Simulation summary

formula & space group & case & lab value & method & remark & result \\
\hline
hexagonal Eu(10$\bar{1}$0) surface & P6$_{3}$/mmc, No. 194 & 9.9 Å thick & - & DFT-r2SCAN & - & density of states within about 0.2 eV of the Fermi energy 1.645 states/eV per atom; spin polarisation in the vicinity of the Fermi level 36.89 %; max. atomic spin moment m$_{s}$ 6.830 Bohr magnetons \\
Zr4Ni7PdSb4 & Cmc21 & far pair & - & TM & - & density of states within about 0.4 eV of the Fermi energy 0.599 states/eV per atom \\
orthorhombic WPt$_{3}$(100) surface & Pmmn, No. 59 & 6.8 Å thick & - & MS-PBEl & - & vacuum work function 5.21 eV \\
inverse perovskite Ba$_{3}$GeO & Pnma, No. 62 & - & - & MACE-MPA-0 (machine-learned potential) & - & enthalpy of formation -1.35 eV atom⁻¹ \\
trigonal Y$_{3}$RuGa$_{3}$Ge$_{2}$ & P31m, No. 157 & V$_{\mathrm{Y}}^{0}$, 27-atom host supercell & - & DFT-r2SCAN & - & density of states within about 0.4 eV of the Fermi energy 0.388 states/eV per atom \\
Ir4InSe8 & I-4m2 & Ru substituting for Ir, 1 in 8 & - & DFT-PBEsol & - & substitution energy 0.11 eV \\
tetragonal TiSnTe$_{4}$ & I$\bar{4}$, No. 82 & Al$_{\mathrm{Sn}}$, 1 in every 5 substituted & - & DFT-PBEsol & - & substitution energy -0.17 eV \\
orthorhombic Nb$_{8}$Fe(010) surface & Fmmm, No. 69 & 9.7 Å thick & - & r²SCAN+rVV10 & - & density of states within about 0.2 eV of the Fermi energy 0.953 states/eV per atom \\
trigonal TiPt$_{3}$Te$_{8}$ & P$\bar{3}$m1, No. 164 & V$_{\mathrm{Te}}^{0}$ (site 1 of 4), 36-atom host supercell & - & rVV10 & - & density of states within about 0.4 eV of the Fermi energy 0.564 states/eV per atom \\
hexagonal AuZn$_{5}$(10$\bar{1}$0) surface & P$\bar{6}$2m, No. 189 & 16.5 Å thick & - & PET-OMat-S (machine-learned potential) & - & specific surface energy 0.75 J/m2 \\
hexagonal AcAt$_{3}$(0001) surface & P6$_{3}$/m, No. 176 & 4.9 Å thick & - & DFT-PBEsol & - & computed minimum direct band gap 3.139 eV \\
Hf3VO8 & C2/m & - & - & DFT-HSE06 & doubtful & computed largest E$_{g}$ near the Fermi energy 2.758 eV \\
NbRh2Al & P4/mmm & - & - & DFT-r2SCAN & - & unit-cell parameter a 2.888 Å; length of lattice vector c 6.925 Å \\
orthorhombic Ir$_{2}$AgPt$_{3}$Ni$_{2}$Al$_{8}$ & Amm2, No. 38 & - & - & DFT-r2SCAN & - & density of states within about 0.4 eV of the Fermi energy 0.317 states/eV per atom; mixing energy relative to IrPt$_{2}$NiAl$_{4}$ and IrAg$_{2}$NiAl$_{4}$ in the I4mm structure 14.99 meV/atom \\
monoclinic Zr$_{5}$C$_{4}$N & C2/m, No. 12 & V$_{\mathrm{Zr}}^{0}$ (site 1 of 3), 30-atom simulation cell, with respect to the elemental phases & - & SG4 & doubtful: it includes the strain energy of another functional's geometry & defect formation energy 9.99 eV \\
monoclinic Cd$_{5}$S$_{2}$Se$_{3}$ & C2, No. 5 & O$_{\mathrm{i}}^{0}$, 40-atom simulation cell, with respect to the elemental phases & - & vdW-DF2 & doubtful: it includes the strain energy of another functional's geometry & defect formation energy 0.29 eV \\
trigonal GaAl$_{2}$As$_{3}$(11$\bar{2}$0) surface & P3m1, No. 156 & 4.0 Å thick & - & PBEsol+D3 & - & EA 3.58 eV \\
monoclinic Sr$_{2}$N$_{2}$Cl(010) surface & C2/c, No. 15 & 8.1 Å thick & - & DFT-r2SCAN & - & specific surface energy 0.70 J/m2 \\
rhombohedral KNbO$_{3}$ & R$\bar{3}$, No. 148 & - & KNbO3 (P4mm): volume = 12.98 Å³/atom (diffraction) & MACE-MPA-0 (machine-learned potential) & - & volume per atom 15.9 A^3/atom \\
CsBeBr3 & Cmc21 & - & - & N12-SX & - & computed E$_{gap}$ 5.78 eV \\
Zr2AuC & P63/mmc & B substituting for C, 1 in 8 & - & SOGGA & - & density of states within about 0.4 eV of the Fermi energy 0.710 states/eV per atom \\
orthorhombic Ca$_{2}$PtP(010) surface & Amm2, No. 38 & 6.4 Å thick & - & DFT (LDA) & - & vacuum work function 3.16 eV \\
chalcopyrite MgSiP$_{2}$ & I$\bar{4}$2d, No. 122 & Ge$_{\mathrm{P}}$, 1 in every 20 substituted & - & vdW-DF2 & doubtful: it includes the strain energy of another functional's geometry & substitution energy 1.90 eV \\
tetragonal Ti$_{2}$Ir & I4/mmm, No. 139 & - & - & DFT-r2SCAN & - & unit-cell parameter a 3.066 Å; length of lattice vector c 9.763 Å; density 10.42 g/cc; mean NN distance 2.684 Å; shortest interatomic distance d$_{min}$ 2.684 Å \\
Pb2SnSeTe2 & P1 & neutral Te vacancy (site 2 of 4), 24-atom cell, from the pure elements & - & optB88-vdW & doubtful: it includes the strain energy of another functional's geometry & defect formation energy 1.76 eV \\
monoclinic Ag$_{2}$In$_{2}$Te$_{3}$Se & C2, No. 5 & - & - & DFT-r2SCAN & - & density 5.798 g/cc; mean NN distance 2.703 Å; unit-cell parameter a 14.07 Å; b-axis lattice constant 6.443 Å; length of lattice vector c 6.405 Å; lattice parameter β (conventional cell) 116.5 degrees \\
tetragonal TiTaSb & I4/mmm, No. 139 & Ta$_{\mathrm{Ti}}^{0}$, 30-atom host supercell & - & DFT-HSE06 & - & density of states within about 0.4 eV of the Fermi energy 0.443 states/eV per atom \\
tetragonal Nb$_{5}$MoSn$_{2}$ & P$\bar{4}$m2, No. 115 & - & - & MACE-MPA-0 (machine-learned potential) & - & G$_{H}$ 71.19 GPa; modulus of elasticity (Hill average) 185.1 GPa; elastic stiffness constant C$_{11}$ 263.6 GPa; elastic stiffness constant C$_{12}$ 92.21 GPa; elastic stiffness constant C$_{13}$ 94.07 GPa; elastic stiffness constant C$_{33}$ 306.1 GPa \\
monoclinic LaNbO$_{4}$ & - & - & a = 5.558, b = 11.529, c = 5.201 Å (monoclinic fergusonite, 300 K, I2/a setting, powder XRD, on the paper's own axes) & DFT-HSE06 & - & unit-cell parameter a 7.393 Å; b-axis lattice constant 11.57 Å; length of lattice vector c 5.235 Å \\
rhombohedral In$_{2}$Ga$_{5}$P$_{3}$Sb$_{4}$ & R3m, No. 160 & - & - & DFT-PBEsol & - & incompressibility 58 GPa \\
Au5Sn2Sb2 & C2/m & (010) surface, 6.7 Å film & - & DFT-PBEsol & doubtful: the cells may differ in a second way, such as a distortion that only some of them made, so their differences needn't come from the stated change & vacuum work function 4.39 eV \\
InAl4As2Sb3 & R3m & S substituting for As (site 1 of 2), 12.5% S & - & r²SCAN+rVV10 & doubtful: the moment doesn't fit the electron count, so bands are partly filled on this k-mesh & computed HOMO-LUMO gap 0.000 eV \\